{"compound": "SrPbO2", "space_group": "P4/mmm", "method": "DFT-PBEsol", "E_f [eV atom⁻¹]": -1.95}
{"compound": "CdMgHF3", "space_group": "No. 63", "method": "optB88-vdW", "V/N [Å³ per atom]": 12.6}
{"compound": "MgZn3O4", "space_group": "P3m1", "system": "-3.6% biaxial strain in the (0001) plane, other dimensions held", "method": "rigid-ion Morse (force field)", "energy relative to the unstrained structure [meV/atom]": 35.17, "average in-plane stress (σxx + σyy)/2 (tensile > 0) [GPa]": -14.51}
{"compound": "Ga3PAs2", "space_group": "Cc", "method": "MACE-MPA-0 (machine-learned potential)", "V/N [Å³ per atom]": 22.6}
{"compound": "HgCdSnSe3", "space_group": "No. 156", "method": "PET-OMat-S (machine-learned potential)", "E_f [eV atom⁻¹]": -0.34}
{"compound": "SnGeSi2O8", "space_group": "Pmmm", "method": "MS2", "remark": "doubtful: it includes the strain energy of another functional's geometry", "energy relative to the ordered Immm structure [meV/atom]": 13.47}
{"compound": "PbCd4Se5", "space_group": "Imm2", "system": "+1.5% biaxial strain in the (010) plane", "method": "WC", "remark": "doubtful", "effective mass of electrons [m0]": 0.82}
{"compound": "VNaKF6", "space_group": "No. 216", "method": "PBE+U", "density of states N(E) averaged over approximately EF ± 0.2 eV [states/eV per atom]": 0.822, "spin polarisation in the vicinity of the Fermi level [%]": 100, "maximum site-projected spin moment [Bohr magnetons]": 1.118}
{"compound": "SnPbY2O6", "space_group": "No. 155", "method": "DFT-r2SCAN", "effective mass of electrons [m0]": 2.90}
{"compound": "PtNiGeSi", "space_group": "P21", "system": "-2.25% uniaxial strain along [100]", "method": "DFT-PBE", "computed VBM–CBM gap [eV]": 0.00}
{"compound": "ordered CrHf0.5Ti0.5N2", "space_group": "No. 10", "system": "applied [100]–[010] shear of +1.2%", "method": "DFT-PBEsol", "remark": "doubtful", "density of states N(E) averaged over approximately EF ± 0.2 eV [states/eV per atom]": 0.254, "spin polarisation in the vicinity of the Fermi level [%]": -62.81, "maximum site-projected spin moment [Bohr magnetons]": 2.520}
{"compound": "Sr2NaSiI", "space_group": "No. 99", "method": "DFT-r2SCAN", "V/N [Å³ per atom]": 43.5}
{"compound": "lutetium oxybromide", "space_group": "No. 129", "system": "at the lattice parameters of NdOBr", "method": "LAK", "computed direct band gap [eV]": 4.193}
{"compound": "AgLi2", "space_group": "No. 160", "method": "rev-vdW-DF2", "density of states N(E) averaged over approximately EF ± 0.2 eV [states/eV per atom]": 0.363, "average band velocity magnitude at EF [10⁵ m/s]": 8.948}
{"compound": "ordered Zr0.5Ti0.5C", "space_group": "No. 187", "method": "DFT-PBE", "density of states N(E) averaged over approximately EF ± 0.2 eV [states/eV per atom]": 0.135}
{"compound": "lanthanum stannate", "space_group": "No. 227", "system": "-3% (001) biaxial strain", "method": "PET-MAD-S 1.6+D3(BJ) (machine-learned potential)", "energy relative to the unstrained structure [meV/atom]": 22.63, "average in-plane stress (σxx + σyy)/2 (tensile > 0) [GPa]": -8.967}
{"compound": "Zr3Hf3CN5", "space_group": "No. 8", "method": "PET-MAD-S 1.6 (machine-learned potential)", "bulk elastic modulus [GPa]": 239}
{"compound": "CoMn7Na4O16", "space_group": "No. 10", "method": "PBE+U", "magnetic moment per atom [Bohr magnetons per atom]": 0.93}
{"compound": "Li2KF3", "space_group": "No. 71", "system": "at a pressure of 4.5 GPa", "method": "DFT-PBEsol", "V/N [Å³ per atom]": 11.1}
{"compound": "AlInSe3", "space_group": "No. 194", "system": "at the lattice parameters of InAlS3", "method": "HSE06+D3(BJ)", "computed VBM–CBM gap [eV]": 1.58}
{"compound": "SnC3O8", "space_group": "No. 156", "method": "revPBE+D3(BJ)", "remark": "doubtful: it includes the strain energy of another functional's geometry", "E_f [eV atom⁻¹]": -0.52}
{"compound": "ZnPdP4", "space_group": "No. 7", "system": "-1% uniaxial deformation along [001]", "method": "DFT-PBEsol", "effective mass of electrons [m0]": 0.29}
{"compound": "InTe", "system": "sheet", "method": "DFT-r2SCAN", "remark": "without LO-TO splitting", "highest phonon wavenumber at q = 0 (without LO–TO splitting) [cm⁻¹]": 206}
{"compound": "WSeS", "system": "sheet, +2.25% uniaxial strain along a shortest lattice vector, other dimensions held", "method": "DFT-PBE", "remark": "doubtful", "ionization potential [eV]": 5.27}
{"compound": "GeYSbS4", "space_group": "No. 119", "method": "DFT-PBEsol", "E_f [eV atom⁻¹]": -0.86}
{"compound": "zinc germanium nitride", "space_group": "No. 46", "experiment": "ZnGeN2 (Pna21): volume = 11.40 Å³/atom (diffraction)", "method": "DFT (LDA)", "V/N [Å³ per atom]": 13.1}
{"compound": "SnPbS2", "space_group": "No. 25", "method": "DFT (LDA)", "E_f [eV atom⁻¹]": -0.57}
{"compound": "ordered W0.125Mo0.875", "space_group": "No. 10", "system": "+0.8% (100) biaxial strain", "method": "DFT-PBE", "cell parameter a [angstrom]": 2.723, "unit cell dimension b [angstrom]": 9.024, "lattice parameter c [angstrom]": 5.289, "volumetric mass density [g cm⁻³]": 11.10, "mean nearest-neighbour (NN) spacing [angstrom]": 2.723, "minimum distance from Mo to its nearest neighbors [angstrom]": 2.723}
{"compound": "ordered In0.5Ga0.5S0.5Se0.5", "system": "two-dimensional crystal, in-plane uniaxial ε = +2.4%, ⊥ shortest lattice translation", "method": "HSE06@PBE", "computed VBM–CBM gap [eV]": 2.01}
{"compound": "ordered In1.5Al0.5BN3", "space_group": "No. 8", "system": "at a pressure of 2.5 GPa", "method": "DFT (LDA)", "computed direct band gap [eV]": 0.895}
{"compound": "PbAuYMg", "space_group": "No. 216", "system": "-1% (001) biaxial strain", "method": "SevenNet-0 (machine-learned potential)", "V/N [Å³ per atom]": 23.7}
{"compound": "ordered Cd0.5Zn0.5S0.5Se0.5", "space_group": "No. 25", "system": "+1.5% (100) biaxial strain", "method": "DFT-r2SCAN", "energy relative to the unstrained structure [meV/atom]": 3.715, "average in-plane stress (σxx + σyy)/2 (tensile > 0) [GPa]": 1.648}